First-principles data

With r2SCAN+SOC, we obtain for a Zr-for-Hf substitution (ZrHf) in Hf2Au [#139] (-0.75% biaxial strain in the (001) plane, 1/18 doping) a density of electronic states g(E) within roughly 0.4 eV on either side of the Fermi level of 0.416 states/eV per atom.
With PBE+D3(BJ), we obtain for a Sb-for-Te substitution (SbTe) in PtSeTe [#156] (1-in-9 replacement) an energy of substitution of -0.14 eV.
Calculations on the (110) face of LaTh3Zn2 [#42] (4.8 Å thick) with r2SCAN+SOC (remark: doubtful) yield a density of electronic states g(E) within roughly 0.2 eV on either side of the Fermi level of 1.331 states/eV per atom.
With WC, we obtain for a Cd-for-Tl substitution (CdTl) in MgTlH3 [#221] (1-in-8 replacement) a calculated HOMO-LUMO energy gap ΔEHL of 0.000 eV.
Calculations on Ge4Te3Se [R3m] with PBEsol yield a bulk modulus of 42 GPa.
With PBE, we obtain for a Sb-for-Ge substitution (SbGe) (next to 4 Ge) in ordered Ge0.4Si0.6 [#12] (1-in-12 replacement) an energy of substitution of 0.97 eV.
Calculations on a Cu-for-Zn substitution (CuZn) (site 1 of 4) in MgZn2O3 [#156] (1-in-12 replacement) with PBEsol yield a lattice parameter a of 3.256 Å, a lattice parameter c of 15.47 Å, an average of the 4 shortest interatomic distances from the doping site of 1.979 Å and a ΔV_atom/V_atom of -0.195 %.
With PBEsol, we obtain for the (0001) face of hcp Ni (4.0 Å thick) a surface energy γ of 2.21 J/m2. In experiments on Ni (Fm-3m), the mean surface energy is 1.73 J/m².
Calculations on MgCd2ZnSe4 [R3m] with LDA yield a calculated maximum bandgap in the neighbourhood of the Fermi energy of 0.759 eV and a calculated HOMO-LUMO energy gap ΔEHL of 0.759 eV.
Calculations on a Si-for-Ga substitution (SiGa) (site 2 of 2) in InGa2AlO6 [#146] (1-in-8 replacement) with r²SCAN (remark: doubtful: it includes the strain energy of another functional's geometry) yield an energy of substitution of -0.07 eV.
Calculations on rock salt NaF with PBEsol yield a VRH shear modulus G of 32.26 GPa, an E_Hill of 79.66 GPa, an elastic modulus C11 of 105.9 GPa, an elastic modulus C12 of 22.09 GPa, an elastic modulus C44 of 27.06 GPa and a polycrystalline Poisson's ratio ν (Hill average) of 0.235. In experiments on NaF (Fm-3m), the shear modulus is 30.7 GPa, the Young's modulus is 76 GPa, the C11 is 97 GPa (NaCl type, single crystal, 300 K), the C12 is 24.2 GPa (cubic, single crystal, 298 K), the C44 is 28 GPa (villiaumite, single crystal, 298 K) and the Poisson's ratio is 0.236 (isotropic average of measured elastic constants).
Calculations on a neutral In antisite on the Al site (InAl) (6-fold site) in InGaAl2O6 [#8] (30-atom host supercell, chemical potentials taken from the elemental phases) with PBE yield a ΔEf of 3.30 eV.
With HSE06@PBE, we obtain for PbSnS2 [#38] a calculated band gap of 1.01 eV. In the lab, PbSnS2 (Pnma) shows an optical gap of 1.05 eV.
With RPBE+D3, we obtain for a neutral O vacancy defect (VO) in tetragonal γ-LiAlO2 (32-atom host supercell, chemical potentials taken from the elemental phases) (remark: doubtful: it includes the strain energy of another functional's geometry) a ΔEf of 6.05 eV.
Calculations on a two-dimensional (2D) nanosheet of VSe2 [#164] (N = 5 layers) with r2SCAN+D3(BJ) yield a calculated band gap of 0.00 eV.
With LDA, we obtain for the (10-10) surface of wurtzite ZnSe [P63mc] (10.4 Å film) (remark: doubtful: it includes the strain energy of another functional's geometry) a surface energy γ of 0.46 J/m2. When ZnSe (F-43m) is measured, the surface energy is 0.6 J/m² ((110) face, fracture energy, fracture experiments).
With LDA, we obtain for the (101) face of Co2B [#140] (4.8 Å thick) a magnetization M of 0.67 μB per atom.
With RPBE, we obtain for the (110) face of 3C-AlN (14.0 Å thick) an ionization energy of 5.57 eV. In the lab, AlN (P63mc) shows an ionisation energy of 9.5 eV (air-exposed epitaxial film, unchanged after sputter and anneal, synchrotron ARUPS).
With rev-vdW-DF2, we obtain for a neutral Pd vacancy in PdNi3Ge2Si2 [Pm] (32-atom cell) a density of electronic states g(E) within roughly 0.4 eV on either side of the Fermi level of 0.313 states/eV per atom.
With PBE+D3, we obtain for a Ge-for-P substitution (GeP) (next to 4 Al) in InAl2P2As [#156] (1-in-8 replacement) (remark: doubtful: it includes the strain energy of another functional's geometry) an energy of substitution of 1.80 eV.
Calculations on neutral interstitial H (H_{i}) in ordered Ba0.75Sr0.25 [#194] (supercell size: 24 atoms) with PBEsol yield a density of electronic states g(E) within roughly 0.4 eV on either side of the Fermi level of 1.564 states/eV per atom.
Calculations on a (10-10)-oriented film of Pt2Al3 (about 11 Å thick, with gallium in place of the outermost aluminum) with PBEsol yield a vacuum work function of 4.84 eV.
Calculations on rhombohedral Bi [#166] with PBEsol (remark: doubtful) yield a density of electronic states g(E) within roughly 0.4 eV on either side of the Fermi level of 0.196 states/eV per atom.
Calculations on a Na-for-Hf substitution (NaHf) (site 3 of 4) in Hf4ZrTi2IrSi8 [#6] (x_Na = 12.5%) with LDA yield a density of electronic states g(E) within roughly 0.4 eV on either side of the Fermi level of 0.424 states/eV per atom.
Calculations on the (100) surface of Sr2Pt2Cd [Immm] (9.1 Å film) with PBEsol yield a vacuum work function of 3.05 eV.
With HSE06@PBE, we obtain for the (11-20) face of ordered Ge0.75Si0.25 [#160] (slab thickness 11.8 Å, H-passivated) a CBM depth below vacuum of 3.19 eV.
With PET-OMat-S (machine-learned potential), we obtain for beta-Co a VRH shear modulus G of 97.31 GPa, an E_Hill of 244.9 GPa, an elastic modulus C11 of 240.7 GPa, an elastic modulus C12 of 132.7 GPa, an elastic modulus C44 of 144.3 GPa and a polycrystalline Poisson's ratio ν (Hill average) of 0.258. Measurements on it find a Young's modulus of 199.7 GPa (β (fcc), 298 K), a C11 of 225 GPa (298 K), a C12 of 160 GPa (298 K), a C44 of 92 GPa (298 K) and a Poisson's ratio of 0.337 (β (fcc), 298 K). Measurements on Co (P63/mmc) find a shear modulus of 77.47 GPa (polycrystal, averaged literature data, extrapolated to 0 K with empirical linear temperature law).
Calculations on the (010) face of Ga3P2As [#44] (5.9 Å thick) with PBE yield an ionization energy of 5.13 eV.
With BLYP+D3, we obtain for a sheet of Zn2PBr [R3m] (4 layers) a cleaving energy of 0.49 J/m2.
With PBE, we obtain for the (11-20) face of In2Al3P2As3 [#160] (8.2 Å thick) an ionization energy of 5.31 eV.
Calculations on the (010) face of NbVO5 [#8] (5.5 Å thick) with PBEsol yield an average distance from each atom to its closest neighbor of 1.738 Å, a slab thickness d between the centres of the outermost atoms of 4.974 Å and a shortest interatomic distance of 1.597 Å.
Calculations on the (0001) face of α-Ga2O3 (9.1 Å thick) with HSE06@PBE yield a calculated minimum direct energy gap of 4.354 eV. When bulk Ga2O3 (α (corundum), R-3c) is measured, the smallest direct gap is 5.3 eV.